DFT results

When Cu2InGaO4 (No. 187) (+1.5% uniaxial strain along [0001]) is calculated with DFT (PBE), the lowest zone-centre optic mode frequency (negative when imaginary) is 29.42 cm⁻¹. We ran DFT-LDA on Sb (Pm-3m) and found that its cell volume per atom is 28 Å³/atom. As measured, it has a volume of 31.55 Å³/atom (diffraction).